DFT results

| Compound | Symmetry | Method | Remark | Result | expt. |
|---|---|---|---|---|---|
| triclinic Co4Fe7Ga | P-1 | r2SCAN | - | maximum atomic magnetic moment μ_max 2.94 μ_B; net magnetization 2.20 T; magnitude of the spin polarisation of the Fermi-level density of states 32 %; lowest energy among non-FM spin configurations, referenced to FM 120 meV per magnetic atom | - |
| triclinic CuGeO3 | P-1 | r²SCAN+U+rVV10 | - | maximum atomic magnetic moment μ_max 0.70 μ_B; net magnetization 0.00 T; lowest energy among non-FM spin configurations, referenced to FM -4 meV per magnetic atom | - |
| B20 CoGe | P213 | r2SCAN | the magnetic order is undecided | maximum atomic magnetic moment μ_max 0.50 μ_B; net magnetization 0.00 T; magnitude of the spin polarisation of the Fermi-level density of states 0.00 %; lowest energy among non-FM spin configurations, referenced to FM -2.5 meV per magnetic atom | - |
| orthorhombic MnRu2Sn | Cmcm | r2SCAN | - | maximum atomic magnetic moment μ_max 3.62 μ_B; net magnetization 0.00 T; magnitude of the spin polarisation of the Fermi-level density of states 0.00 %; lowest energy among non-FM spin configurations, referenced to FM -29 meV per magnetic atom | MnRu2Sn (Fm-3m): ordered moment = 3.4 μB (for Mn, 15 K, neutron powder diffraction) |
| orthorhombic Ba7Cl4CoO21V6 | Cmcm | r²SCAN+U | the magnetic order is undecided | maximum atomic magnetic moment μ_max 2.62 μ_B; net magnetization 0.05 T; lowest energy among non-FM spin configurations, referenced to FM 0.0 meV per magnetic atom | - |
| YCoAl | Imma | r2SCAN | the magnetic order is undecided | maximum atomic magnetic moment μ_max 1.41 μ_B; net magnetization 0.00 T; magnitude of the spin polarisation of the Fermi-level density of states 0.00 %; lowest energy among non-FM spin configurations, referenced to FM -1 meV per magnetic atom | - |
| triclinic Cr7O32OsPb8 | P1 | r2SCAN | - | maximum atomic magnetic moment μ_max 0.65 μ_B; net magnetization 0.00 T; lowest energy among non-FM spin configurations, referenced to FM -1 meV per magnetic atom | - |
| NiSbAsO4 | Pmc21 | r²SCAN+U | - | maximum atomic magnetic moment μ_max 1.69 μ_B; net magnetization 0.00 T; lowest energy among non-FM spin configurations, referenced to FM -7 meV per magnetic atom | - |
| hexagonal GeMn3Zr2 | P6_3/mmc | r2SCAN | - | maximum atomic magnetic moment μ_max 3.39 μ_B; net magnetization 0.00 T; magnitude of the spin polarisation of the Fermi-level density of states 0.00 %; lowest energy among non-FM spin configurations, referenced to FM -52 meV per magnetic atom | - |
| tetragonal BaGeIr | P4/nmm | r2SCAN | the magnetic order is undecided | maximum atomic magnetic moment μ_max 0.05 μ_B; net magnetization 0.05 T; magnitude of the spin polarisation of the Fermi-level density of states 52 % | - |
| rhombohedral BaNiO3 | R-3m | r²SCAN+U | the magnetic order is undecided | maximum atomic magnetic moment μ_max 1.42 μ_B; net magnetization 0.00 T; magnitude of the spin polarisation of the Fermi-level density of states 100 %; lowest energy among non-FM spin configurations, referenced to FM 0.0 meV per magnetic atom | - |
| orthorhombic AlFeMn2 | Pmma | r2SCAN | - | maximum atomic magnetic moment μ_max 3.38 μ_B; net magnetization 0.00 T; magnitude of the spin polarisation of the Fermi-level density of states 0.00 % | - |
| monoclinic GeNbTe4V | P2_1 | r²SCAN+rVV10 | - | maximum atomic magnetic moment μ_max 0.65 μ_B; net magnetization 0.00 T | - |
| triclinic CuKNaO10Si4 | P-1 | r2SCAN | the magnetic order is undecided | maximum atomic magnetic moment μ_max 0.72 μ_B; net magnetization 0.05 T; lowest energy among non-FM spin configurations, referenced to FM 0.0 meV per magnetic atom | - |
| cubic Mg4MnP6Rh6 | Im-3m | r2SCAN | - | maximum atomic magnetic moment μ_max 3.96 μ_B; net magnetization 0.00 T; magnitude of the spin polarisation of the Fermi-level density of states 0.00 %; lowest energy among non-FM spin configurations, referenced to FM -5.2 meV per magnetic atom | - |
| triclinic Cs4Fe5Ge4O24Si3 | P-1 | r²SCAN+U | the magnetic order is undecided | maximum atomic magnetic moment μ_max 3.81 μ_B; net magnetization 0.00 T; lowest energy among non-FM spin configurations, referenced to FM -33 meV per magnetic atom | - |